DFT results

## CoSb3 (Im-3)
optB88-vdW results
elastic stiffness coefficient c33: 179 GPa
elastic stiffness coefficient c44: 48.6 GPa
elastic stiffness coefficient c66: 48.6 GPa

## alpha-diniobium carbide (#62), at the r2SCAN geometry
RPA results
heat of formation: -0.60 eV per atom
observed: Nb2C (β): formation enthalpy -0.67359 eV/atom (298.15 K)

## zircon-type scandium phosphate
r2SCAN0 results
remark: the highest of several in any direction
long-wavelength LO phonon frequency ωLO: 1252 cm-1

## scacchite (manganese chloride)
r2SCAN+U+rVV10 results
remark: in its own antiferromagnetic order
net magnetic moment μ: 0.00 μ_B/atom

## LaIr2 (#227)
MS2 results
atomic volume: 18.5 Å³ per atom
observed: volume 18.92 Å³/atom (diffraction)

## beryllium aluminate (#62), at the r2SCAN geometry
B3LYP results
calculated energy gap: 8.83 eV
observed: band gap 9.0 eV (chrysoberyl, single crystal)

## KLuW2O8 (C2/c)
PBE results
remark: the highest of several in any direction
long-wavelength LO phonon frequency ωLO: 906 cm-1

## Ba4Ru3O10 (#64)
r2SCAN0 results
net magnetic moment μ: 0.00 μ_B/atom

## Cs2TlAgBr6 (#225)
HSE06, corrected for spin-orbit coupling results
calculated energy gap: 0.13 eV
observed: band gap 0.95 eV

## 2H-tin disulfide (#164)
PBEsol results
atomic volume: 23.4 Å³ per atom

## monticellite (calcium magnesium orthosilicate) (#62)
HSEsol results
elastic stiffness coefficient c33: 238 GPa
elastic stiffness coefficient c44: 65.7 GPa
elastic stiffness coefficient c66: 53.3 GPa

## Ba3V4O13 (#15)
r2SCAN results
remark: of the electrons alone, at long wavelengths
RI: 1.82
birefringence δ: 0.0542